DFT results

## Mg$_{4}$ScAl$_{3}$Cr$_{4}$S$_{16}$ (No. 10), (11$\bar{2}$)-oriented surface
r2SCAN results
E$_{surf}$: 0.98 J m⁻²

## PbY$_{2}$O$_{2}$ (No. 139)
r2SCAN results
modulus of rigidity: 33 GPa
Young's modulus of elasticity: 86 GPa

## HfOs (Pm-3m), (210) surface
r2SCAN results
electron work function: 3.99 eV

## CuGaGeTe$_{4}$ (No. 82)
r2SCAN+rVV10 results
net magnetic moment μ: 0.00 Bohr magnetons per atom

## LiNi$_{2}$Cu$_{3}$ (No. 166)
r2SCAN+rVV10 results
remark: the magnetic order is undecided
net magnetic moment μ: 0.00 Bohr magnetons per atom

## Ga3SiCN3 (Pm)
r2SCAN results
E$_{f}$: -0.44 eV per atom

## Cu$_{2}$ZnSnSeS$_{3}$ (No. 1), (01$\bar{1}$)-oriented surface
r2SCAN results
E$_{surf}$: 0.45 J m⁻²

## DyCoCd (No. 63)
r2SCAN results
B$_{0}$: 70 GPa

## Hg$_{2}$ZnTeS$_{2}$ (No. 36)
r2SCAN+rVV10 results
E$_{f}$: -0.37 eV per atom

## Cs$_{2}$Ga$_{2}$Sb$_{2}$O$_{7}$ (No. 164)
HSE06 results
computed direct gap E$_{g}$^dir: 4.75 eV
computed band gap with SOC: 4.65 eV

## 2H-CuGaO$_{2}$
r2SCAN results
computed E$_{gap}$: 1.31 eV
measured: CuGaO2 (phase not stated): optical gap = 3.6 eV (direct absorption edge, at F and L points)

## Sr$_{2}$PoO (No. 129)
DD-r2SCANH with spin-orbit coupling results
DD-r2SCANH minimum direct gap minus fundamental gap: 0.02 eV

## NaLuTe$_{2}$ (No. 166), pH: 7
a Pourbaix diagram (r2SCAN, with tabulated energies of ions and oxides) results
aqueous decomposition free energy ΔG$_{pbx}$ at 1.23 V and pH 7: 3.75 eV per atom
proportion of atoms other than O and H forming aqueous or gaseous species at 1.23 V and pH 7: 100 %
volume ratio of oxygen-containing solid products to the parent phase at pH 7 and 1.23 V: 0.0

## Ag$_{17}$In$_{9}$ (No. 8), compare: mixture
RPBE against the same mixture relaxed again results
RPBE reaction energy for formation from the competing phases: 4 meV/atom

## MgIn$_{2}$GeN$_{4}$ (No. 31), (110)-oriented surface
r2SCAN+rVV10 results
ionization potential: 5.02 eV

## SrCa$_{3}$Ni$_{4}$(SO$_{4}$)$_{8}$ (No. 5), (001)-oriented surface
PBEsol results
E$_{surf}$: 0.48 J m⁻²

## Nb$_{7}$Ni$_{6}$ (No. 166), (01$\bar{1}$2)-oriented surface, treated as non-magnetic
PBEsol results
E$_{surf}$: 2.71 J m⁻²

## Mg2GeO4 (Pnma), Na on Mg's site
the study of a defect (r2SCAN, against HSE06's band edges, with one trapped carrier's self-interaction removed) results
energy of formation of the defect with the Fermi energy at the gap centre, in the growth limit that favours it: 0.86 eV

## CsBi$_{4}$Se$_{7}$ (No. 12), (100)-oriented surface
r2SCAN results
remark: may be polar
E$_{surf}$: 0.27 J m⁻²

## ScB$_{3}$O$_{6}$ (No. 72)
HSE06 with spin-orbit coupling results
difference between the direct and fundamental band gaps (HSE06+SOC): 0.00 eV
E$_{g}$(HSE06) − E$_{g}$(HSE06+SOC): 0.00 eV

## FeNiSi (No. 62), double counting: fixed, kelvin: 600
r2SCAN+DMFT at 600 K with a fixed double counting results
smaller of the magnetic-ion shares of the valence and conduction band edge states in DMFT, taken as 0 when no gap exists or a wide band sets it: 0.00 %

## pyrochlore Gd$_{2}$Sn$_{2}$O$_{7}$
r2SCAN results
E$_{f}$: -2.81 eV per atom

## C$_{4}$S$_{6}$ (No. 14), (010)-oriented surface
r2SCAN+rVV10 results
E$_{surf}$: 0.25 J m⁻²

## Ba12La8ZrTi7Nb8O60 (P3m1)
r2SCAN results
net magnetic moment μ: 0.00 Bohr magnetons per atom

## LiSrAs (Pnma)
r2SCAN results
net magnetic moment μ: 0.00 Bohr magnetons per atom

## Y13Mg2 (C2/m)
r2SCAN results
atomic volume: 32.1 Å³ per atom

## BaGa(BO3)F2 (P63/m), Ni on B's site
the study of a defect (r2SCAN, against HSE06's band edges) results
energy of formation of the defect with the Fermi energy at the gap centre, in the growth limit that favours it: 3.11 eV

## Ni$_{6}$CuAl (No. 123)
r2SCAN+rVV10 results
B$_{0}$: 209 GPa

## Ni$_{13}$Zn$_{3}$ (No. 38)
r2SCAN results
rms Fermi velocity: 3.04 10⁵ m/s
plasma frequency along the a axis: 4.60 eV
plasma energy along the b direction: 5.20 eV
unscreened plasma frequency along c: 4.77 eV

## ZrInAl (No. 141)
r2SCAN results
atomic volume: 19.9 Å³ per atom

## Er$_{2}$InTe (No. 166)
r2SCAN results
B$_{0}$: 61 GPa

## Mn$_{5}$Rh$_{6}$Ga (No. 65)
r2SCAN results
modulus of rigidity: 82 GPa
Young's modulus of elasticity: 214 GPa